First-principles data

[optB86b-vdW, Reuss's bound, as under hydrostatic pressure] tetragonal Li2B4O7 (space group I41cd): bulk modulus K = 39 GPa
[HSE06 hybrid DFT] brunogeierite (Fe2GeO4): μ_spin(Fe) = 3.49 μ_B [experimental value: ordered moment = 3 μB (for Fe, give or take 0.1, in a non-coplanar order with six propagation vectors, by neutron diffraction, on a single crystal)]
[r2SCAN meta-GGA] cubic Ca3Al2Si3O12 (space group Ia-3d), on the r2SCAN+D4 structure: electronic part of the relative permittivity (εel) = 3.05
[HSE06 hybrid DFT] BaMnF4 (space group Cmc21): V/N = 16.2 A^3/atom [experimental value: volume = 15.93 Å³/atom (255 K, diffraction)]
[PET-OMat, Reuss's bound at 300 K, on a structure that the potential relaxed and DFT didn't] Nb2SnC MAX phase: bulk modulus K = 141 GPa [experimental value: bulk modulus = 180 GPa (211 MAX phase, hexagonal, powder, 300 K, high-pressure synchrotron XRD in DAC)]
[revPBE] monoclinic NdPO4 (space group P21/c): a-axis length = 6.490 angstrom, lattice parameter b = 7.112 angstrom, unit-cell edge length c = 8.273 angstrom, β = 125.41 deg [experimental value: b = 6.956 Å (powder X-ray diffraction, on the paper's own axes)]
[HSE06 hybrid DFT] gamma-CuTi-type TiAg: formation enthalpy = -0.03 eV/atom [experimental value: formation enthalpy = -3.199 kJ/mol (powder, direct synthesis calorimetry)]
[r2SCAN meta-GGA] monoclinic AlBr3 (space group P21/c): V/N = 35.5 A^3/atom [experimental value: volume = 34.16 Å³/atom (293 K, diffraction)]
[HSE06 hybrid DFT] rhombohedral Na2SrGeS4 (space group R3c), on the r2SCAN structure: calculated minimum direct band gap = 3.82 eV [experimental value: band gap = 3.8 eV (powder, optical absorption edge)]
[HSE06 hybrid DFT] B2 IrAl: V/N = 13.3 A^3/atom
[r2SCAN0] orthorhombic Cr7C3 (space group Pnma): calculated energy band gap = 0.89 eV [experimental value: Cr7C3 (hexagonal, P63mc): band gap = 0 eV (metallic, no gap)]
[SCAN] YAl2 (space group Fd-3m): a-axis length = 7.854 angstrom [experimental value: a = 7.864 Å (X-ray diffraction)]
[revPBE] β-FeSe (space group P4/nmm): V/N = 30.4 A^3/atom [experimental value: volume = 19.65 Å³/atom (293 K, diffraction)]
[SCAN] monoclinic Ca5(BO3)3F (space group Cm): a-axis length = 8.098 angstrom, lattice parameter b = 15.997 angstrom, unit-cell edge length c = 3.523 angstrom, β = 100.70 deg [experimental value: a = 8.129, b = 16.051, c = 3.539 Å (diffraction structure determination, on the paper's own axes)]
[r2SCAN+D3] L12-ordered CrPt3: a-axis length = 3.877 angstrom [experimental value: a = 3.874 Å (quoted Cr-Cr distance along the cube edge)]
[vdW-DF-cx] face-centered cubic Pd: modulus of elasticity in shear (isotropic) = 52.0 GPa, polycrystalline Young's modulus E = 143 GPa, polycrystalline Poisson's ratio ν = 0.378, elastic constant C11 = 235 GPa, elastic constant C12 = 177 GPa, elastic constant C13 = 177 GPa [experimental value: shear modulus = 44.1 GPa (polycrystal, 293 K), Young's modulus = 124 GPa (in tension), Poisson's ratio = 0.394 (fcc, 298 K, annealed), C11 = 227.1 GPa (single crystal, 300 K), C12 = 177.1 GPa (single crystal, 293 K, ultrasonic)]
[PBE0] fluorite CdF2 (space group Fm-3m) (remark: without LO-TO splitting): highest phonon wavenumber at q = 0 (without LO–TO splitting) = 302 cm⁻¹ [experimental value: highest zone-centre phonon = 315 cm⁻¹ (300 K, Raman scattering)]
[PBE+D3] cubic C (space group Fd-3m): elastic constant C33 = 1068 GPa, elastic constant C44 = 574 GPa, elastic constant C66 = 574 GPa [experimental value: C44 = 578 GPa (diamond, single crystal, 298 K)]
[r2SCAN+D4] Heusler Co2TiSn (space group Fm-3m): magnetic moment per atom = 0.50 μ_B/atom [experimental value: saturation moment per atom = 0.482 μB (at 4.2 or 5 K)]
[BEEF-vdW] rhombohedral B6P (space group R-3m): V/N = 8.8 A^3/atom
[revPBE+D3] monoclinic Sn2P2Se6 (space group P21/c): calculated energy band gap = 1.00 eV [experimental value: band gap = 1.73 eV (single crystal)]
[PBE0] tetragonal LuAg2 (space group I4/mmm): formation enthalpy = -0.32 eV/atom
[PBE+D3] BaEu2ZnO5 (space group Pnma): V/N = 14.5 A^3/atom [experimental value: volume = 14.48 Å³/atom (diffraction)]
[r2SCAN+U] Bi3FeMo2O12 (space group C2/c): a-axis length = 16.950 angstrom, lattice parameter b = 11.656 angstrom, unit-cell edge length c = 5.283 angstrom, β = 107.41 deg